Task: estimate the rev-vdW-DF2//r2SCAN+rVV10 result for a full inhibitor layer of (dimethylamino)trimethylsilane (bound by SiMe3(NMe2) → SiC3H9* + C2H6N*) on (110) face of molybdenum with a half monolayer of atomic oxygen adsorbed in threefold hollow positions (2×1 periodicity) (inhibitor coverage 1.1 nm⁻² (molecules), 1.82 nm² cell) (remark: r2SCAN+rVV10 missed its lab check on layers' densities and losses; sensitive to the site).
Answer: average reaction energy per molecule -1.93 eV and reaction energy of putting back the most weakly held molecule -1.90 eV

Q: What does r2SCAN meta-GGA give for vacancy-mediated migration of tungsten in Nb4N3 (I4/mmm) (Nb sublattice, paired with V_Nb, rich limits at the elemental references or the onset of spontaneous vacancy formation, other compounds not considered) (remark: this method missed its lab check; diffusion in real samples may be far faster)?
A: The E_a for diffusion, equilibrium c_v, Nb-rich is 5.28 eV and the E_a for diffusion, equilibrium c_v, N-rich is 3.66 eV.

Q: What does r2SCAN-D4//ωB97X-D3(BJ) give for the gas-phase dissociative electron attachment e⁻ + SiF3(OPh) → SiF2(OPh) + F⁻ (remark: not checked against measurements)?
A: The thermochemical threshold E_th(0 K) is 3.56 eV.

Task: estimate the ωB97M-V/C-PCM//B3LYP-D4 result for the oxidation of the Ge–Ge bond in the Ge model cluster Ge(GeH3)(OH)2-GeH3 by aqueous HOCl (3 additional explicit water molecules, 1 M etchant, stepwise oxidation) (remark: this method missed its lab check; the change with temperature is unreliable; B3LYP-D4 and ωB97M-V disagree, so the saddle may be misplaced; ωB97M-V's barriers for Ge and SiGe are far above those from measured etch rates).
Answer: log10 of the Eyring rate constant per bond (s⁻¹) at 80 °C and 1 M etchant -4.3

Q: What does optB88-vdW//r2SCAN+rVV10 give for H2 adsorbed on amorphous MoO3 with 4.1 OH per nm² (a model of molybdenum's native oxide), carrying the product of O-H* + MoO2Cl2 → O-MoO2Cl* + HCl (1.46 nm² cell) (remark: not checked against measurements; one patch of a glass that a learned potential made; the precursor's own reaction is doubtful)?
A: The molecular E_ads, negative for exothermic adsorption is -0.06 eV.

Task: estimate the HSE06 hybrid DFT result for O interstitial in an amorphous Ga-Zn mixed oxide (Ga:Zn = 1:1 by moles of metal) (at a site where it rests at charge 0 as a peroxide ion, with O bonded to Zn at 2.02 Å, Ga at 2.04 Å, Zn at 2.25 Å, and O bonded to Zn at 1.99 Å, Zn at 2.02 Å) (remark: a learned potential made the glass; not checked against measurements, and a related check on crystals missed; a single hole may be bound too weakly; one site in one model).
Answer: (0/-) charge transition level below the CBM 1.07 eV, (-/2-) charge transition level below the CBM 1.88 eV, (0/-) charge transition level above the VBM 2.10 eV and (-/2-) charge transition level above the VBM 1.29 eV

Q: What does r2SCAN+rVV10 give for the reaction S-H* + HfCl4 → S-HfCl3* + HCl (first ligand exchange) on Ge(100)-(2×1) with each dimer carrying SH on one atom and H on the other, SH always on the same side of the row (1.28 nm² supercell) (remark: not checked against measurements)?
A: The adsorption energy before reaction, E(adsorbed) − E(separated) is -0.92 eV, the energy of the separated products relative to the separated reactants is 0.14 eV, the best-site reaction energy including product desorption, from separated reactants to separated products (best of the sites found) is 0.06 eV, the product-complex energy relative to the separated reactants (products adsorbed, not yet desorbed) is -0.12 eV and the ΔE_des of the gaseous product is 0.26 eV.

Q: What does r2SCAN meta-GGA give for an O atom (bonded to 2 In and 1 Zn; 3.15 Å from the defect) at an O vacancy (charge +2; the missing O was bonded to 3 Ga; nearest metals Ga at 2.5 Å, Ga at 2.6 Å, Ga at 2.8 Å, Zn at 3.5 Å and Ga at 3.6 Å) in amorphous In-Ga-Zn oxide (In:Ga:Zn = 1:2:1) (remark: such values missed their lab check; a learned potential made the glass; includes a lasting rearrangement of the glass)?
A: The C_Q(¹⁷O) is 5.27 MHz and the EFG tensor asymmetry is 0.46.

Q: What does ωB97M-V//ωB97X-D3(BJ) give for the gas-phase dissociative electron attachment e⁻ + GeMeI2 → GeI2 + CH3⁻ (remark: not checked against measurements)?
A: The thermochemical threshold E_th(0 K) is 1.37 eV.

Q: What does ωB97M-V/SMD//B3LYP-D4 give for the second intermediate in the aqueous cleavage of the B-N bond of B(OH)2-NHBH2 (a cluster model of boron nitride) by HF2⁻ (3 further explicit waters, etchant at 1 mol/L, associative path; at this point: adduct)?
A: The B–N(leaving group) Wiberg bond index is 0.47, the IAO charge on the central B atom is 0.95 e, the charge of the departing N atom in the intrinsic atomic orbital basis is -0.78 e and the Wiberg bond index of the newly formed B–F bond is 0.70.

Q: What does HSE06 at r2SCAN's lattice give for the Hf(Al)–H(i) complex in alpha-aluminium oxide (R-3c) (charge 0, C3 symmetry, local vibrational mode: the 2nd highest of 2, 2-fold degenerate)?
A: The ν_harm is 1217 cm^-1.

Q: What does r2SCAN meta-GGA give for Li2AgIn (F-43m)?
A: The length of lattice vector a is 6.545 Å.
Experiment gives Li2AgIn (F-43m) a = 6.58 Å (X-ray powder diffraction).

Task: estimate the HSE06-D3(BJ)//r2SCAN+rVV10 result for the reaction SiMe3(NMe2) → SiMe3* + NMe2* (dissociative adsorption) on adsorbate-free monoclinic ZrO2(-111) (1.33 nm² supercell) (remark: not checked against measurements).
Answer: adsorption energy before reaction, E(adsorbed) − E(separated) -1.48 eV, E(product) − E(separated reactants) -1.11 eV and E(product, best site found) − E(separated reactants) -2.01 eV

Q: What does LAK + Landauer transport give for Ag at the Σ5 (210)[001] symmetric tilt grain boundary in fcc Ir (substituting for Ir, 6.05 solute atoms per nm²) (remark: the same calculation in r2SCAN missed its lab check on pure metals' clean boundaries; may not be converged)?
A: The RA_doped − RA_clean is 0.442 fΩ m², the areal resistance is 0.927 fΩ m², the 1 − T̄ (T̄ = mean electron transmission probability) is 65.2 % and the area-normalized Landauer conductance is 0.7034 ×10¹⁵ S/m².

Q: What does r2SCAN+rVV10 on rescaled r2SCAN geometries give for H trapped at a vacancy of Al in V2AlC (P63/mmc) (H next to 3 V) (remark: not checked against measurements)?
A: The ZPE-uncorrected E_bind(H_i–vacancy) with attraction taken as positive is 1.10 eV and the vacancy trap binding energy for the hydrogen interstitial (attraction positive, r2SCAN ZPVE included) is 1.07 eV.

Task: estimate the r2SCAN on r2SCAN+rVV10 geometries result for an isolated AlN(10-10) slab of 6 cation planes built from the P6_3mc wurtzite phase (2 adsorbed H2O per face in a 2×1 cell (31 Å²)) (remark: the same calculation in r2SCAN+rVV10 missed its lab check).
Answer: γ_surf (mean of both faces, relative to the crystal and free H2O at 0 K) -0.99 J m⁻² and ΔE per adsorbed H2O with respect to the clean film (negative when adsorption is favored) -3.304 eV